Computed values

Within r²SCAN, intermetallic AgCd (#148) is found to have a formation energy of 0.03 eV/atom. Experiment gives AgCd (Pm-3m) a formation enthalpy of -18 kJ/mol, or -0.093 eV/atom.
Within r²SCAN, intermetallic Ir2MnAl (#123) is found to have a calculated band gap of 0.00 eV.
Within r2SCAN+rVV10, Rh3Te4 (R-3m) is found to have a formation energy of -0.38 eV/atom.
Within HSE06, NaAlH4 (sodium aluminum hydride) (#14) is found to have a net magnetic moment of 0.00 μB/atom.
LaAuTe (Pnma) was studied in r²SCAN, where its formation energy equals -1.34 eV/atom.
K3U4O12 (potassium uranium oxide) (#166) was studied in r2SCAN+U, where its formation energy equals -3.17 eV/atom.
Li4SiSe4 (#121) was studied in r²SCAN, where its net magnetic moment equals 0.00 μB/atom.
Within r²SCAN, SrOs2Ga2B (P4/mmm) is found to have a formation energy of -0.38 eV/atom.
CsLuI2Cl2 (#63) was studied in r2SCAN+rVV10, where its formation energy equals -1.97 eV/atom.
YbHfO3 (ytterbium hafnium oxide) (#62) was studied in PBEsol, where its PBEsol gap of the bands other than f, at the valence in the Hubbard-I limit equals 4.5 eV.
Th2HfTe6 (thorium hafnium telluride) (#162) was studied in r2SCAN+rVV10, where its density equals 7.03 g/cm³, its energy above competing phases equals 81 meV/atom and its cohesive energy equals 5.02 eV/atom.
LiBe3O3F (#166) was studied in HSE06, where its calculated least direct gap equals 9.57 eV.
Within PBE, CsSbF6 (#225) is found to have a volume of 30.4 Å³/atom. When CsSbF6 (R-3) is measured, the volume is 18.62 Å³/atom (diffraction).
NaSrSb (sodium strontium antimonide) (#62) was studied in r²SCAN, where its volume equals 32.1 Å³/atom.
Within PBE, Li3ZnH5 (lithium zinc hydride) (#140) is found to have a formation energy of -0.18 eV/atom.
intermetallic LuPtAu (#216) was studied in PBE, where its density equals 13.77 g/cm³, its cohesive energy equals 5.05 eV/atom and its states at Fermi level equals 0.41 per eV per atom.
NaAg(NO2)2 (#8) was studied in HSE06, where its calculated band gap equals 3.45 eV.
GePS (#17) was studied in HSE06, where its calculated band gap equals 2.53 eV.
Within r²SCAN, ordered Cs0.75Na0.25Au (#123) is found to have a density of 7.35 g/cm³, an energy above competing phases of 56 meV/atom, a cohesive energy of 2.40 eV/atom and a states at Fermi level of 0.02 per eV per atom.
intermetallic ScFe2Rh5 (#139) was studied in PBE, where its net magnetic moment equals 0.00 μB/atom.
Within r²SCAN, Hf6Ni14Si9 (hafnium nickel silicide) (#225) is found to have a density of 9.63 g/cm³, an energy above competing phases of 74 meV/atom, a cohesive energy of 5.73 eV/atom and a states at Fermi level of 0.30 per eV per atom.
PbSb2O6-type MnSb2O6 was studied in r2SCAN+rVV10, where its calculated band gap equals 1.11 eV. In the lab, MnSb2O6 (P321) shows a band gap of 1.78 eV (nanostructure, photoacoustic spectroscopy).
CuFeCl4 (C2/c) (element: Cu) was studied in PBEsol+U+V, where its mean U by linear response equals 8.06 eV, its mean V to the ligands by linear response equals 0.14 eV and its d share of the valence-band top by PBEsol+U+V equals 12 %.
RbBF4 (#125) was studied in r²SCAN, where its calculated band gap equals 8.30 eV.
Within HSE06, SbCl3 (#217) is found to have a calculated band gap of 4.17 eV.
Within HSE06, BiCdO2Cl (P21/m) is found to have a calculated least direct gap of 4.28 eV.
defect chalcopyrite ZnGa2Se4 was studied in HSE06, where its calculated least direct gap equals 2.39 eV. Measurements on it find a band gap of 2.47 eV (powder, 295 K, diffuse reflectance).
Within r2SCAN+rVV10, KNiTe3 (potassium nickel telluride) (#194) is found to have a net magnetic moment of 0.00 μB/atom.
BAsO3 (#146) was studied in r²SCAN, where its formation energy equals -1.86 eV/atom.
Within HSE06, NdSmO3 (neodymium samarium oxide) (#36) (remark: 4f levels left out) is found to have a calculated least direct gap of 4.48 eV.
AlHfTaO6 (aluminum hafnium tantalum oxide) (#102) was studied in PBE, where its volume equals 11.3 Å³/atom.
Cs2ScInSe4 (Fddd) was studied in PBE, where its net magnetic moment equals 0.00 μB/atom.